[PBE+D3] half-Heusler LuPtBi (F-43m): lattice constant a = 6.597 Å [experimental value: a = 6.586 Å (295 K, powder X-ray diffraction refinement)]
[DFT-PBEsol] Sn2K2S5 (C2/c): lattice constant a = 11.046 Å, unit cell dimension b = 7.788 Å, c-axis lattice parameter = 11.521 Å, β = 107.91 deg
[optB88-vdW] zinc indium telluride (ZnIn2Te4) (I-4): lattice constant a = 6.217 Å, c-axis lattice parameter = 12.466 Å [experimental value: a = 6.122, c = 12.24 Å (defect chalcopyrite, 298 K)]
[DFT-PBEsol] trirutile zinc tantalate: lattice constant a = 4.742 Å, c-axis lattice parameter = 9.152 Å
[r2SCANh] epsilon-SnCu3 (Cmcm): lattice constant a = 5.344 Å, unit cell dimension b = 48.457 Å, c-axis lattice parameter = 4.321 Å [experimental value: a = 5.52, b = 47.79, c = 4.333 Å (293 K, diffraction, on the paper's own axes)]
[BEEF-vdW] ferruccite (sodium borofluoride): lattice constant a = 6.935 Å, unit cell dimension b = 6.365 Å, c-axis lattice parameter = 6.927 Å [experimental value: a = 6.837, b = 6.262, c = 6.792 Å (diffraction, on the paper's own axes)]
[MS2] antifluorite Na2Se (Fm-3m): lattice constant a = 6.755 Å [experimental value: a = 6.81 Å (fluorite, X-ray diffraction)]
[r2SCANh] L12 PtFe3 (Pm-3m): lattice constant a = 3.758 Å [experimental value: a = 3.73 Å (L1_2, ordered, below 850 C)]
[vdW-DF-cx] ZnNa2Ge2S6 (Cc): lattice constant a = 7.256 Å, unit cell dimension b = 12.347 Å, c-axis lattice parameter = 11.423 Å, β = 99.87 deg
[rVV10] PrLuSe3 (Cmcm): lattice constant a = 4.078 Å, unit cell dimension b = 13.233 Å, c-axis lattice parameter = 10.062 Å [experimental value: a = 4.005, b = 12.996, c = 9.865 Å (single crystal, 193 K, single-crystal X-ray diffraction, on the paper's own axes)]
[BLYP] tetragonal Nb5Ge3: lattice constant a = 10.350 Å, c-axis lattice parameter = 5.255 Å [experimental value: a = 10.148, c = 5.152 Å (α, Mo5Si3 type)]
[vdW-DF3-opt2] chalcopyrite CGSe: lattice constant a = 5.633 Å, c-axis lattice parameter = 11.178 Å [experimental value: a = 5.619, c = 11.026 Å (293 K, diffraction)]